First-principles data

HSE run on YScNb2O8 [I-4] finished: calculated energy gap = 5.1 eV
HSE run on BiMgBaF [P4/nmm] finished: calculated energy gap = 1.5 eV [lab value: band gap = 0.9 eV (LaOAgS-type (1111) tetragonal, powder, diffuse reflectance)]
GGA-PBEsol run on Ba2MgF6 [P-3m1] finished: C13 = 57.71 GPa, C33 = 124.6 GPa, C44 = 37.39 GPa, Poisson's ratio (Voigt–Reuss–Hill average) = 0.295, longitudinal sound speed in the polycrystalline material = 4.838 km s⁻¹, vt (polycrystal) = 2.610 km s⁻¹
r2SCAN-L run on ZnBeS2 [R3m], under biaxial strain of -0.8% in the (0001) plane finished: energy relative to the unstrained structure = 1.466 meV atom⁻¹, mean in-plane stress σ∥ (positive = tensile) = -1.445 GPa
r²SCAN run on Zn4BeMgTe6 [P3m1] finished: electron band mass = 0.14 m₀
MGGAC run on MgK2Te2 [Ibam] finished: directional harmonic mean hole mass ⟨1/mh*⟩⁻¹ = 2.029 m₀
r²SCAN run on SnHgCuAgTe4 [I-4], pressurized to 6 GPa finished: relative volume change = -9.789 %
r²SCAN run on AlGaIr2 [P4/mmm] finished: density of states within about 0.2 eV of the Fermi energy = 0.361 states/eV per atom, average vF = 3.374 10⁵ m/s, Hill shear modulus = 71.32 GPa, Young's modulus (Voigt–Reuss–Hill average) = 195.4 GPa, C11 = 298.7 GPa, C12 = 229.7 GPa